With PBE, we obtain for orthorhombic ordered Sn0.5Ge0.5Te2 (No. 65) a volume per atom of 33.9 Å³/atom.
With GFN1-xTB (tight binding), we obtain for orthorhombic cobalt nickel silicide (Co3NiSi8) (No. 47) (uniaxial [001] strain of +2%) a volume per atom of 14.0 Å³/atom.
Calculations on rhombohedral barium lanthanum titanium oxide (BaLa2TiO6) (No. 155) (at 4 GPa) with PET-MAD-S 1.6+D3(BJ) (machine-learned potential) yield a volume per atom of 16.6 Å³/atom.
With PBE, we obtain for monoclinic tantalum titanium vanadium carbide (Ta2TiVC4) (No. 12) (uniaxial [010] strain of -1.2%) a volume per atom of 10.3 Å³/atom.
Calculations on trigonal CdSiCO (No. 156) with PBEsol yield a volume per atom of 13.9 Å³/atom.
With PET-OMat-S (machine-learned potential), we obtain for Ge5Sn3 (P3m1) a volume per atom of 28.5 Å³/atom.
With PBEsol+D3(BJ), we obtain for Sb (P63/mmc) a volume per atom of 27.2 Å³/atom. Experiment gives it a volume of 25.11 Å³/atom (diffraction).
With PET-OMat-S (machine-learned potential), we obtain for rhombohedral bismuth aluminum sulfide (BiAlS3) (No. 161) (at 1.5 GPa) a volume per atom of 21.3 Å³/atom.
Calculations on monoclinic silver copper germanide (AgCu2Ge) (No. 6) (uniaxial [010] strain of -3%) with r2SCAN yield a volume per atom of 14.2 Å³/atom.
Calculations on Li4Au2GaPb (R3m) (-3% biaxial strain in the (10-10) plane) with MACE-MPA-0 (machine-learned potential) yield a volume per atom of 16.5 Å³/atom.
With SevenNet-0 (machine-learned potential), we obtain for trigonal praseodymium oxysulfide (No. 164) a volume per atom of 19.3 Å³/atom.
With GFN1-xTB (tight binding), we obtain for B3NP2 (P3m1) a volume per atom of 10.0 Å³/atom.
Calculations on tetragonal tantalum dioxyfluoride (No. 131) (under biaxial strain of -0.8% in the (100) plane) with LDA yield a volume per atom of 14.3 Å³/atom.
With SevenNet-l3i5 (machine-learned potential), we obtain for tetragonal rubidium lead tin bromide (Rb2PbSnBr6) (No. 83) (at 4 GPa) a volume per atom of 34.1 Å³/atom.
With MEAM (force field), we obtain for cubic titanium carbide (under biaxial strain of +0.75% in the (001) plane) a volume per atom of 10.9 Å³/atom. When unstrained TiC (Fm-3m) is measured, the volume is 10.13 Å³/atom (diffraction).
With PBEsol, we obtain for orthorhombic CoPt2Ni intermetallic (No. 47) a volume per atom of 12.9 Å³/atom.
With LDA, we obtain for cubic HfMo2 intermetallic (No. 227) a volume per atom of 17.2 Å³/atom. As measured, it has a volume of 17.90 Å³/atom (diffraction).
With PET-OMat-S (machine-learned potential), we obtain for orthorhombic lead hafnium niobium oxide (Pb3HfNb2O9) (No. 65) (under biaxial strain of -1% in the (001) plane) a volume per atom of 13.9 Å³/atom.
Calculations on orthorhombic MnFeNi6 intermetallic (No. 25) with PBEsol yield a volume per atom of 10.7 Å³/atom.
With PBEsol, we obtain for delafossite CuYO2 (No. 166) a volume per atom of 15.1 Å³/atom.
Calculations on monoclinic Al2TaSbO8 (No. 3) with PBE yield a volume per atom of 10.4 Å³/atom.
With SevenNet-l3i5 (machine-learned potential), we obtain for tetragonal calcium aluminum hafnium oxide (CaAl2HfO6) (No. 121) a volume per atom of 9.9 Å³/atom.
Calculations on trigonal titanium vanadium aluminum carbide (Ti3V3Al2C4) (No. 156) with PBEsol yield a volume per atom of 11.5 Å³/atom.
With PBEsol, we obtain for AgBiS2 (R-3m) (started as R-3m) a volume per atom of 21.2 Å³/atom. As measured, AgBiS2 (P-3m1) has a volume of 22.79 Å³/atom (diffraction).